When cubic CaMgRb2F6 in Fm-3m is calculated with PBE (remark: doubtful), the hole eff. mass (directional harmonic avg.) is 3.405 m_0.
When triclinic V2MoWO8 in P1 is calculated with PBE, the mean nearest-neighbour (NN) distance of molybdenum for a coordination number of 7 is 2.076 Å.
We ran r2SCAN on the (10-10) face of hexagonal MoAl5 in P6_322 (12.7 Å film) and found that its vacuum work function is 4.09 eV.
When a sheet of SnHf2Se6 is calculated with PBE, the electron affinity χ is 5.53 eV.
When trigonal Ga8Te4Se3S in P3m1 is calculated with PET-OMat-S+D3(BJ) (machine-learned potential), the V/N is 26.8 Å3/atom.
We ran PBEsol+D3(BJ) on the (10-10) face of zincite (zinc oxide) (11.4 Å film) and found that its ionization potential (IP) is 5.90 eV. As measured, it has an ionisation energy of 7.82 eV ((10-10) face).
When the (11-20) face of trigonal MgZnO2 in P3m1 (9.8 Å film) is calculated with HSE06@PBE, the electron affinity χ is 3.36 eV.
We ran PBE on the (110) face of cubic CsRbSnBr6 in F-43m (15.7 Å film) and found that its electron affinity χ is 5.14 eV.
We ran r2SCAN on rhombohedral lanthanum oxyfluoride in R-3m and found that its calculated Eg^dir is 4.667 eV.
We ran PBEsol on the (11-20) face of trigonal Si2GeSn in P3m1 (4.0 Å film, hydrogen-capped) and found that its centre-to-centre vertical distance between the film's highest and lowest atoms other than hydrogen is 2.180 Å and its minimum pair distance r_min (H atoms omitted) is 2.342 Å.
When ScRu2 in P63/mmc is calculated with PBE, the unit-cell edge length a is 5.132 Å and the c is 8.628 Å. Measurements on it find a = 5.195, c = 8.525 Å (MgZn2 type (C14)).
When a two-dimensional structure of alpha-germanium selenide in Pnma (1 layer) is calculated with LDA, the ionization potential (IP) is 4.79 eV. When GeSe (orthorhombic layered, Pnma) is measured, the ionisation energy is 5.48 eV (XPS).
When rhombohedral zinc silicon phosphide in R3m is calculated with PBE, the near-Fermi-level density of states (DOS, window half-width ≈ 0.2 eV) is 0.132 states/eV per atom.
When the (001) face of monoclinic TiGe2O6 in C2 (11.6 Å film) is calculated with revPBE (remark: doubtful: it includes the strain energy of another functional's geometry), the specific surface energy is 0.77 J/m².
We ran HSE03 on trigonal La2LuScO6 in P3m1 (remark: doubtful: it includes the strain energy of another functional's geometry) and found that its E_mix (ref. LaLuO3 and LaScO3, both P3m1) is 4.943 meV/atom.
When the (101) surface of Bi2O2Se in I4/mmm (11.1 Å film) is calculated with LDA, the specific surface energy is 0.60 J/m².
We ran PBE+D3(BJ) on orthorhombic tantalum nickel selenide and found that its unit-cell edge length a is 3.444 Å, its lattice constant b is 12.68 Å, its c is 15.56 Å, its density is 7.971 g/cm3, its average nearest-neighbor distance is 2.467 Å and its average interlayer distance d is 6.340 Å.
When the (11-20) surface of RhCo in P-6m2 (4.0 Å film) is calculated with PBE, the average nearest-neighbor distance is 2.413 Å, the film thickness (nucleus to nucleus) is 2.614 Å and the smallest interatomic separation is 2.251 Å.
When the (010) face of monoclinic Ge2STe in Cm (6.0 Å film) is calculated with optB88-vdW (remark: doubtful: it includes the strain energy of another functional's geometry), the specific surface energy is 0.48 J/m².
We ran PBEsol on tetragonal NbV2B3 in I4/mmm and found that its near-Fermi-level density of states (DOS, window half-width ≈ 0.4 eV) is 0.266 states/eV per atom.
We ran PET-OMAD-S (machine-learned potential) on the (100) surface of PbCaH4 in Pmn21 (5.4 Å film) and found that its specific surface energy is 0.45 J/m².
When trigonal Mg2CdZnO4 in P3m1 is calculated with PBEsol (remark: doubtful), the low-frequency dielectric constant is 8.1.
We ran PET-MAD-S 1.6 (machine-learned potential) on tetragonal NaGaTe2 in I-42d and found that its E_f is -0.74 eV atom⁻¹.
We ran PBE+D3(BJ) on a two-dimensional structure of monoclinic TiMo3Te8 in Pm (2 layers) and found that its near-Fermi-level density of states (DOS, window half-width ≈ 0.2 eV) is 0.413 states/eV per atom.
We ran PBE+D3(BJ) on orthorhombic WMo3S8 in Pmm2 and found that its unit-cell edge length a is 3.150 Å, its lattice constant b is 12.08 Å and its c is 5.456 Å.
We ran PBEsol on a neutral Zn vacancy in TiZnTe4 in P2/m (24-atom cell) and found that its near-Fermi-level density of states (DOS, window half-width ≈ 0.4 eV) is 0.541 states/eV per atom.
We ran PBEsol on a neutral Sb monovacancy in cubic Mo6GaSb in Pm-3 (32-atom cell) and found that its near-Fermi-level density of states (DOS, window half-width ≈ 0.4 eV) is 0.520 states/eV per atom.
When the (11-20) surface of MoRu in P-6m2 (8.2 Å film) is calculated with PBEsol, the vacuum work function is 4.25 eV.
We ran LDA on a sheet of MoWS4 in Cm (1 layer) and found that its hole eff. mass (directional harmonic avg.) is 0.502 m_0.
We ran r²SCAN+D4 on the (110) face of zinc-blende boron phosphide (6.4 Å film) and found that its electron affinity χ is 5.11 eV.
We ran r2SCAN on tetragonal VFe2Co in P4/mmm (remark: doubtful) and found that its near-Fermi-level density of states (DOS, window half-width ≈ 0.2 eV) is 0.668 states/eV per atom, its ⟨vF⟩ is 3.331 10⁵ m/s, its spin polarization around the Fermi energy is -18.38 % and its maximum site-projected spin moment is 2.571 Bohr magnetons.
We ran PBE on Nb2AlC MAX phase in P6_3/mmc and found that its unit-cell edge length a is 3.117 Å, its c is 13.94 Å, its density is 6.365 g/cm3, its average nearest-neighbor distance is 2.359 Å and its smallest interatomic separation is 2.187 Å. Measurements on it find a = 3.1, c = 13.8 Å (MAX phase) and a density of 6.34 g/cm³ (polycrystal).